DFT results

Calculations on ordered Mo₀.₅W₀.₅Si₂ (Cmmm) with PBEsol yield a transverse speed of sound in a polycrystal of 4.899 km/s and an elastic Debye temperature of 676.9 K.

With PBEsol, we obtain for antifluorite magnesium silicide (+0.8% [111] uniaxial strain) a transverse speed of sound in a polycrystal of 4.683 km/s and an elastic Debye temperature of 555.2 K. When unstrained Mg2Si (Fm-3m) is measured, the Debye temperature is 578 K (from elastic constants, from measured elastic constants).

With PBEsol, we obtain for ordered SrTe₀.₅Se₀.₅ (P4/mmm) a transverse speed of sound in a polycrystal of 2.278 km/s and an elastic Debye temperature of 234.1 K.

Calculations on L10 PdAu (P4/mmm) with PBEsol yield a transverse speed of sound in a polycrystal of 1.802 km/s and an elastic Debye temperature of 241.7 K.